Calculated properties

Within PBEsol, Tl2Sr [P63/mmc, No. 194] is found to have a formation enthalpy of -0.40 eV atom⁻¹.

lithium aluminum disulfide (LiAlS2) [P3m1, No. 156] was studied in PBE, where its lattice constant a equals 3.792 Å, its lattice parameter c equals 6.482 Å, its crystal density equals 2.017 g/cc, its mean nearest-neighbor separation equals 2.243 Å and its mean nearest-neighbour (NN) distance of lithium for a coordination number of 3 equals 2.301 Å.

strontium peroxide (SrO2) [I4/mmm, No. 139] was studied in PBE+D3, where its average electron effective mass equals 1.05 mₑ.

Within PBEsol, HfWN2 [P-3m1] (remark: doubtful: it includes the strain energy of another functional's geometry) is found to have a formation enthalpy of -0.93 eV atom⁻¹.

Zr2GeSiO8 [Pm] was studied in r2SCAN (remark: doubtful: it includes the strain energy of another functional's geometry), where its formation enthalpy equals -2.92 eV atom⁻¹.

SnCsClIBr [P4/mmm, No. 123] (periodic 1/1 multilayer) was studied in HSE06@PBE, where its calculated band gap equals 0.77 eV.

Within r2SCAN+SOC, B2 rubidium bromide (remark: doubtful) is found to have a harmonic mean of the directional hole effective masses of 1.246 mₑ.

A sheet of GaS (two layers, parallel, S over Ga) was studied in r2SCAN+D3(BJ), where its EA equals 3.86 eV.

AlInNAs [Pmm2, No. 25] was studied in PET-OMat-S (machine-learned potential), where its mean atomic volume equals 18.8 Å³ per atom.

Within PBE+D3(BJ), a nanosheet of HfSeTe (double layer, interlayer rotation 180°, Te–Te eclipsed across the interface) is found to have a D(E) averaged from about 0.2 eV below to about 0.2 eV above EF of 0.224 states/eV per atom and an interlayer binding energy Eb of the two sheets of 0.418 J m⁻².

Within LDA, a nanosheet of WSSe (remark: doubtful) is found to have an EA of 3.51 eV.

Zn2MgCdS4 [P3m1, No. 156] was studied in PBEsol, where its average electron effective mass equals 0.17 mₑ.

Within PBE, MgGeAsP [I212121, No. 24] (periodic 1/1 multilayer) is found to have a calculated band gap of 0.95 eV.

Within LDA, a nanosheet of molybdenum disulphide (MoS2) (bilayer, one layer rotated by 180°, S at the hollow site) is found to have an EA of 4.39 eV.

Sn3Si [P-4m2, No. 115] was studied in PET-MAD-S 1.6 (machine-learned potential), where its formation enthalpy equals 0.12 eV atom⁻¹.

Bi4O4TeS [P4/mmm, No. 123] (periodic 1/1 multilayer) was studied in MACE-MPA-0 (machine-learned potential), where its formation enthalpy equals -1.06 eV atom⁻¹.

Within PBEsol, GaAlSc4N6 [P4/mmm, No. 123] (periodic 1/1 multilayer) is found to have a formation enthalpy of -1.57 eV atom⁻¹.

Within r2SCAN, NaAgIn2Se4 [Pc] (2 + 2 superlattice) is found to have a harmonic mean of the directional hole effective masses of 0.376 mₑ.

Within HSE06@PBE, a nanosheet of bismuth(III) sulfide (Bi2S3) is found to have a calculated band gap of 1.75 eV.

PdAuSn4Bi4 [C2] (1 + 1 superlattice) was studied in SCAN (remark: doubtful: it includes the strain energy of another functional's geometry), where its formation enthalpy equals -0.04 eV atom⁻¹.

Within r2SCAN, a nanosheet of tungsten telluride (WTe2) (2L, parallel, top-layer Te over bottom-layer W) is found to have a calculated direct gap Eg,dir of 1.159 eV.

FeCrTe2 [Pmma, No. 51] (periodic 1/1 multilayer) was studied in PBE (remark: not the ground state), where its D(E) averaged from about 0.4 eV below to about 0.4 eV above EF equals 1.009 states/eV per atom, its spin polarization near the Fermi level equals -26.14 % and its maximum spin magnetic moment on a single atom equals 2.658 Bohr magnetons.

ScLi [P4/mmm, No. 123] (periodic 3/3 multilayer) was studied in PBEsol, where its D(E) averaged from about 0.4 eV below to about 0.4 eV above EF equals 1.231 states/eV per atom.

Within r2SCAN+rVV10, NiRuGeSi [Pm, No. 6] is found to have a mean atomic volume of 13.2 Å³ per atom.

Mn2CuCoSnGe [P-6m2] (1 + 1 superlattice) was studied in PBE, where its crystal density equals 8.266 g/cc, its mean nearest-neighbor separation equals 2.501 Å, its lattice constant a equals 4.255 Å, its lattice parameter c equals 5.429 Å, its mean nearest-neighbour (NN) distance of germanium for a coordination number of 11 equals 2.678 Å and its mean nearest-neighbour (NN) distance of tin for a coordination number of 11 equals 2.711 Å.

Within B3LYP, CuAu-ordered Ga2SbAs [P-4m2] (1 + 1 superlattice) is found to have a calculated band gap of 0.89 eV. In experiments on GaAs0.5Sb0.5 (alloy, F-43m), the band gap is 0.81 eV.

2H-CuAlO2 [P63/mmc] was studied in PBEsol, where its formation enthalpy equals -2.12 eV atom⁻¹.

A-type yttria [P-3m1, No. 164] was studied in r2SCAN, where its mean atomic volume equals 13.5 Å³ per atom. Measurements on Y2O3 (Ia-3) find a volume of 14.90 Å³/atom (295 K, diffraction).

AlGa2InAs2P2 [Pm, No. 6] (periodic 2/2 multilayer) was studied in PBEsol, where its mean nearest-neighbour (NN) distance of arsenic for a coordination number of 4 equals 2.479 Å and its mean nearest-neighbour (NN) distance of phosphorus for a coordination number of 4 equals 2.430 Å.

Within r2SCAN, calcium bromide (CaBr2) [Fm-3m, No. 225] is found to have a crystal density of 3.657 g/cc, a mean nearest-neighbor separation of 3.089 Å, a lattice constant a of 7.134 Å and a mean nearest-neighbour (NN) distance of bromine for a coordination number of 4 of 3.089 Å. In the lab, CaBr2 (orthorhombic, Pnnm) shows a density of 3.353 g/cm³ (298 K).

Within HSE06@PBE, ZnBaNF [P4/nmm, No. 129] is found to have a calculated band gap of 2.56 eV.

AlScB2N4 [P3m1, No. 156] (periodic 1/1 multilayer) was studied in PBE, where its harmonic mean of the directional hole effective masses equals 0.800 mₑ.